First-principles data

Compound & Space group & Method & Result & measured \\
\hline
LiAgTe & #62 & r²SCAN & computed band gap 0.92 eV & - \\
TiOF & Pmn21 & r²SCAN & volume per atom 11.6 Å³/atom & - \\
Sc$_{2}$SiH$_{2}$ & #164 & r²SCAN & magnetic moment 0.00 μB per atom & - \\
MgAgAs-type LuNiSb & - & Boltzmann equation in r2SCAN & average κ$_{L}$ (r2SCAN, 300 K) 11.3 W m⁻¹ K⁻¹ & thermal conductivity 5.9 W/(m K) (polycrystal, 300 K, less the electrons' part, laser flash) \\
Ag$_{5}$PSe$_{4}$Cl$_{2}$ & #38 & DD-r2SCANH with spin-orbit coupling & computed band gap 2.11 eV & - \\
Na$_{2}$LiGaF$_{6}$ & #146 & r2SCAN, of the electrons alone, at long wavelengths & refractive index (RI) 1.409; birefringence 0.000 & - \\
BaAlSn & P-6m2 & r2SCAN+rVV10 & calculated density 4.88 g/cm³; E$_{coh}$ per atom 3.73 eV/atom; N(E$_{F}$) 0.527 per eV per atom & - \\
LiMgCd & #156 & r²SCAN & volume per atom 19.5 Å³/atom & - \\